tetragonal Fe4CoSiB2 (I4/mcm, tetragonal) | DFT-r2SCAN | site magnetic moment (max.): 2.27 μ_B | J_s: 1.52 T | abs((N_↑ − N_↓)/(N_↑ + N_↓)) at E_F: 54 % | energy gain of the FM state over the most stable alternative spin configuration: 17 meV per magnetic atom; vs experiment: Fe4CoSiB2 (alloy, tetragonal Cr5B3 type, I4/mcm): saturation moment per atom 0.905 μB (5 K, SQUID magnetometry)
triclinic GaV2O5 (P-1, triclinic) | r2SCAN+U | theoretical density: 5.09 g/cm³ | ΔE vs. competing phases: 1 meV/atom
triclinic Fe7Ti5O18 (P1, triclinic) | r2SCAN+U | modulus of rigidity (G): 71 GPa | modulus of elasticity: 189 GPa
monoclinic Ti4CN (P2_1/c, monoclinic) | DFT-r2SCAN | V/N: 12.7 Å³/atom
rhombohedral ZnMnTi2O6 (R3, rhombohedral) | r2SCAN+U | V/N: 10.6 Å³/atom
triclinic FeO (iron monoxide) (P-1, triclinic) | r2SCAN+U | formation energy from the elements: -1.43 eV per atom; vs experiment: FeO (wüstite, Fm-3m): formation enthalpy -272 kJ/mol (298.15 K, actual composition about Fe0.95O)
tetragonal Ti4MnSb2 (I4/mcm, tetragonal) | DFT-r2SCAN | bulk modulus: 84 GPa
quadruple perovskite SrCu3Fe4O12 | DFT-r2SCAN | V/N: 9.7 Å³/atom
orthorhombic Sc4AgAl3 (Pmmm, orthorhombic) | DFT-r2SCAN | bulk modulus: 83 GPa
orthorhombic SrMg5Hg2 (Immm, orthorhombic) | DFT-r2SCAN | V/N: 25.0 Å³/atom
hexagonal YCuAl(11-21) surface (P-62m, hexagonal) | DFT-r2SCAN | surface formation energy: 1.38 J/m^2
cubic CaNiH3 (Pm-3m, cubic) | DFT-r2SCAN | bulk modulus: 101 GPa
orthorhombic Zn2TeO5 (Cmcm, orthorhombic) | DFT-r2SCAN | bulk modulus: 149 GPa
B3 magnesium telluride | r2SCAN+rVV10 | calculated minimum vertical gap between the valence and conduction bands: 3.10 eV; vs experiment: band gap 3.6 eV
monoclinic Au2SiS3 (P2_1/c, monoclinic) | DFT-r2SCAN | magnetic moment per atom: 0.00 μ_B/atom
tetragonal NaGaTe2 (I4/mcm, tetragonal) | r2SCAN+rVV10 | modulus of rigidity (G): 11 GPa | modulus of elasticity: 28 GPa
Ni2Te3O8 (C2/c) | r2SCAN+U+rVV10 | bulk modulus: 62 GPa
cubic LiIr2Si (Fm-3m, cubic) | DFT-r2SCAN | magnetic moment per atom: 0.00 μ_B/atom
cubic BaCu3S3 (Pm-3n, cubic) | r2SCAN+rVV10 | magnetic moment per atom: 0.00 μ_B/atom
tetragonal Ti5In4Al(111) surface (P4/mmm, tetragonal) | DFT-r2SCAN | surface formation energy: 1.37 J/m^2
anti-Ruddlesden–Popper Ca4As2O | AFQMC on cohesion (with the RPA's size correction) | AFQMC atomization energy per atom: 4.145 eV per atom | relative correlation contribution to the cohesive energy: 36 %
orthorhombic Dy6CoTe2 (Amm2, orthorhombic), spin polarization neglected | DFT-r2SCAN | V/N: 26.1 Å³/atom
V4AlC3 MAX phase(0001) surface | DFT-r2SCAN | surface formation energy: 2.43 J/m^2
monoclinic Mn4Al3 (C2/m, monoclinic) | DFT-r2SCAN | modulus of rigidity (G): 57 GPa | modulus of elasticity: 136 GPa